Calculated properties

compound; symmetry; method; V/N [A^3/atom]; measured
Sc5CN4; I4/m, #87; MACE-MPA-0 (machine-learned potential); 11.9; -
orthorhombic copper germanium selenide; -; DFT-r2SCAN; 21.6; Cu2GeSe3 (Cc): volume = 21.48 Å³/atom (293 K, diffraction)
Sr2Pd3ZnGa4; P-4m2, #115; DFT-PBEsol; 19.6; -
Nb3W2Mo; P4mm; DFT-PBEsol; 16.4; -
KTlSe3; Cmc2_1, #36; DFT-PBEsol; 28.1; -
La2Pd2In; P4/mbm, #127; DFT-r2SCAN; 24.9; -
Ti4NiCu3; Pmm2, #25; DFT-r2SCAN; 13.9; -
Cu2ZrTe3; C2/m, #12; DFT-r2SCAN; 25.5; -
Ta2Pd18InGa3; I4/mmm, #139; MACE-MPA-0 (machine-learned potential); 15.6; -
Mg2HfGa5; I4/mmm, #139; DFT-PBEsol; 17.2; -
Mg2PtSn; P6_3/mmc, #194; DFT-PBEsol; 19.3; -
Ni2PdAu3Zn6; I4mm, #107; DFT-PBEsol; 13.8; -
Ba2CoN2; I4/mmm, #139; DFT-PBEsol; 20.4; -
VWO4; I4_1md, #109; DFT-r2SCAN; 10.5; -
TiVWFe7Co2; Cm; DFT-PBEsol; 11.1; -
Al3Ga2N3As2; C2, #5; DFT-PBEsol; 14.7; -